Q: What does r2SCAN give for ordered Na0.5Li0.5F (Pnma, no. 62)?
A: The elastic shear modulus is 33 GPa and the tensile modulus is 83 GPa.

Task: estimate the r2SCAN result for ZrRhAl2 (Cmcm, no. 63).
Answer: ΔE_f -0.8 eV/atom

Task: estimate the r2SCAN result for a PdCu47Ge6(10-10) slab (P-6, no. 174).
Answer: surface energy σ 1.4 J/m2

Q: What does r²SCAN+rVV10 give for KMo35Sb14P28 (P-6, no. 174)?
A: The incompressibility is 51 GPa.

Q: What does r2SCAN give for a ScTaFe2(111) slab (Fm-3m, no. 225)?
A: The surface energy σ is 2.3 J/m2.

Task: estimate the r2SCAN result for the neutral point defect V_Y in Y9Co8Ga2Al5 (Pm, no. 6) (μ_Y at the Y-rich limit).
Answer: E_f 1.0 eV

Q: What does r2SCAN give for Sc6Cu3Ga (P4/nmm, no. 129)?
A: The ΔE_f is -0.3 eV/atom.

Q: What does r2SCAN give for VSiAs (P4/nmm)?
A: The ρ_calc is 5.99 g/cc, the formation energy with respect to competing phases is 16 meV/atom, the cohesive energy of the solid is 4.52 eV/atom and the electronic density of states at the Fermi level N(E_F) is 0.16 per eV per atom.

Q: What does r²SCAN+rVV10 give for Na6Zn3Si3Se8S4 (I-42m, no. 121) (face: (1 0 6))?
A: The area-averaged γ of the equilibrium crystal shape (ECS) is 0.42 J/m2, the relative area of the most exposed facet family in the Wulff construction is 37 %, the flatness of the minimum-surface-energy crystal shape is 1, the elongation of the Wulff polyhedron is 2.18, the Wulff shape sphericity Ψ is 0.88 and the 5 nm particle formation energy is -0.907 eV/atom.

Q: What does r2SCAN give for Na2CaSiO4 (P213, no. 198)?
A: The average volume per atom is 13 Å³ per atom.
When it is measured, the volume is 13.08 Å³/atom (diffraction).

Q: What does r2SCAN give for Y16Sn15 (Pmm2, no. 25) (treated as non-magnetic)?
A: The ρ_calc is 6.08 g/cc, the cohesive energy of the solid is 4.50 eV/atom and the electronic density of states at the Fermi level N(E_F) is 0.59 per eV per atom.

Task: estimate the r2SCAN result for the (210) surface of CuAu-ordered GaAlAs2 (P-4m2).
Answer: surface energy σ 1.0 J/m2

Q: What does r2SCAN give for a ZnSiTeO6(110) slab (P42nm, no. 102)?
A: The surface energy σ is 1.1 J/m2.

Q: What does HSE06 give for SrCaSiO4 (P21/c, no. 14)?
A: The calculated energy gap is 6.5 eV.

Q: What does r²SCAN+rVV10 give for Ba3(O2)7 (C2/m)?
A: The average volume per atom is 16 Å³ per atom.

Q: What does r2SCAN give for a Mg3Ti4ReN8(01-12) slab (R-3m, no. 166)?
A: The surface energy σ is 1.2 J/m2.

Q: What does r2SCAN give for ThAu2InAl (P4/nmm, no. 129)?
A: The incompressibility is 113 GPa.

Task: estimate the r2SCAN result for ScTi2V3Ga3C3 (Cmc21).
Answer: magnetic moment per atom 0.0 μB/atom

Task: estimate the r2SCAN result for an YCo2Si2(104) slab (I4/mmm, no. 139) (treated as non-magnetic).
Answer: surface energy σ 2.0 J/m2

Q: What does r²SCAN+rVV10 give for RbCuSe (Cmcm, no. 63)?
A: The ΔE_f is -0.8 eV/atom.

Task: estimate the r²SCAN+rVV10 result for SrMgIr (P4/nmm).
Answer: elastic shear modulus 30 GPa and tensile modulus 77 GPa

Task: estimate the DD-RSH-CAM with spin-orbit coupling result for Al2TaVN4 (Pmmn, no. 59).
Answer: calculated E_g^dir − E_g (DD-RSH-CAM) 0.15 eV

Q: What does r2SCAN give for HfMoB4 (P6/mmm, no. 191)?
A: The average volume per atom is 9 Å³ per atom.

Q: What does r2SCAN give for GdAg24AlRh6F48 (P-1, no. 2)?
A: The average volume per atom is 14 Å³ per atom.